copper tin telluride Cu2SnTe3 [No. 36], -1% isotropic strain within the (001) plane
functional: PBEsol
computed band gap: 0.00 eV

molybdenum platinum germanide MoPtGe [No. 62]
functional: PBEsol
computed band gap: 0.00 eV

VWB4 [Pmmm], -2% uniaxial strain along [100]
functional: HISS+SOC
computed band gap: 0.00 eV

GdCN2F [Cmcm]
functional: M05-2X
computed band gap: 6.66 eV

lithium nickel nitride Li4NiN2 [No. 71]
functional: r2SCAN+rVV10
remark: not the ground state
computed band gap: 0.47 eV

silver copper aluminum sulfide AgCuAl2S4 [No. 121], (001)-plane biaxial strain: +1.5%, cell clamped out of plane
functional: r²SCAN
computed band gap: 1.67 eV

CrRh3 [Pm-3m]
functional: WC
computed band gap: 0.00 eV

magnesium mercury sulfide MgHgS2 [No. 8], +1% isotropic strain within the (001) plane
functional: HSE06
computed band gap: 2.06 eV

CF2OS [No. 14], -0.75% isotropic strain within the (010) plane
functional: HSE06+D3
computed band gap: 4.98 eV

Pd2NiIn [P4/mmm]
functional: LDA
computed band gap: 0.00 eV

α-GeSe
functional: QSGW
computed band gap: 1.45 eV
experiment: band gap = 1.16 eV (orthorhombic)

molybdenum rhenium telluride MoReTe4 [No. 59]
functional: sX-LDA
computed band gap: 0.00 eV

intermetallic Co3RuAg6Cu6 [No. 6], +1% uniaxial strain parallel to [100]
functional: HISS
computed band gap: 0.00 eV

Ti3VMoC5 [Cm]
functional: PBEsol
computed band gap: 0.00 eV

Gd4BiSbN4 [P4/mmm], on the lattice of Gd4BiSbO4
functional: HISS
computed band gap: 0.00 eV

YAl5B2N8 [P3m1]
functional: PBEsol
computed band gap: 1.67 eV

In2B2NAs3 [No. 38], P = 3 GPa
functional: HSEsol
computed band gap: 0.00 eV

PtI2Br [No. 15], +1% isotropic strain within the (001) plane
functional: r2SCAN0
computed band gap: 1.85 eV

stannite Cu2CdGeSe4 [I-42m]
functional: PBEsol+D3(BJ)
computed band gap: 0.00 eV
experiment: band gap = 1.2 eV (α, stannite type)

rubidium iron oxide Rb3FeO4 [No. 139]
functional: LDA
remark: doubtful: the gap is so narrow that the bands may be crossed or inverted
computed band gap: 0.10 eV

Sb2InSn [No. 123]
functional: HISS
computed band gap: 0.00 eV

In3GaP2As2 [No. 35]
functional: PBEsol
computed band gap: 0.19 eV

cesium rubidium sulfide CsRb3S2 [No. 115]
functional: TASK
computed band gap: 4.57 eV

TiNbSi4 [C2/m]
functional: LDA
computed band gap: 0.00 eV

W6CoPtNi4 [Amm2], -4.5% biaxial strain in the (100) plane, other dimensions held
functional: HSE06
computed band gap: 0.00 eV

magnesium beryllium zinc sulfide MgBe2Zn2S5 [No. 160]
functional: HSE06
computed band gap: 3.94 eV

chalcopyrite CuBS2, -1.6% isotropic strain within the (100) plane
functional: PBEsol
computed band gap: 1.51 eV
experiment: unstrained CuBS2 (I-42d): band gap = 3.61 eV (powder, UV-Vis diffuse reflectance)

Y4PdAu2Zn [R-3m]
functional: WC
computed band gap: 0.00 eV

lead tin mercury selenide PbSn2HgSe4 [No. 74], Imma-ordered, unlike-pair fraction 46%
functional: HSE06
computed band gap: 0.00 eV

PuCoC2 [Amm2], +1.5% biaxial strain in the (001) plane
functional: LDA
computed band gap: 0.00 eV

SrCu2SiSe4 [No. 23]
functional: LDA
computed band gap: 0.00 eV

calcium platinum aluminum silicide CaPt2AlSi [No. 129]
functional: HSE06
computed band gap: 0.00 eV